fluorite-type ZrH₂ | PBE | electronic density of states near the Fermi level (within about 0.2 eV) 0.469 states/eV per atom | mean carrier speed at the Fermi energy 2.558 10⁵ m/s
tetragonal Fe₂BaAs₂ | r2SCAN | electronic density of states near the Fermi level (within about 0.2 eV) 0.619 states/eV per atom
AlAu (space group Fd-3m) | revPBE | theoretical bandgap 0.00 eV [expt.: AlAu (phase not stated): band gap = 0 eV (metallic, no gap)]
Ga₃In₂N₂As₃ (space group Imm2), +0.5% uniaxial deformation along [100] | PBE | strain energy per atom 0.163 meV atom⁻¹ | uniaxial stress σ (positive in tension) 0.548 GPa
Ge₅SiN₈ (space group R-3m) | PET-MAD-S 1.6+D3(BJ) (machine-learned potential) (remark: without LO-TO splitting) | ω_max(Γ) 886 cm⁻¹
Cr₂RbCs₂F₉ (space group P6₃/mmc) | PBE+U | largest local spin magnetic moment μ_spin 2.890 Bohr magnetons
Ge3Si13 (space group Cm), -1.6% biaxial strain in the (001) plane | GLLB-SC | electron effective mass 0.29 mₑ
anatase-type SnO₂, -3% uniaxial deformation along [110] | GW (G₀W₀@PBE) | theoretical bandgap 3.15 eV [expt.: unstrained SnO2 (phase not stated): band gap = 3.6 eV (macroscopic bulk)]
Tl2DyCuCl6 (space group Fm-3m) | SevenNet-l3i5 (machine-learned potential) | volume 27.4 Å³ per atom
IrPtGeSi (space group Pm) | MACE-MPA-0 (machine-learned potential) | volume 15.6 Å³ per atom
ilmenite-type MgGeO₃ | PBE (remark: without LO-TO splitting) | ω_max(Γ) 665 cm⁻¹ [expt.: highest zone-centre phonon = 722 cm⁻¹ (powder, Raman and infrared spectroscopy)]
Al₂In₂PAs₃ (space group Cm), -2.4% uniaxial deformation along [010] | HSE06@PBE | theoretical minimum direct energy gap 1.483 eV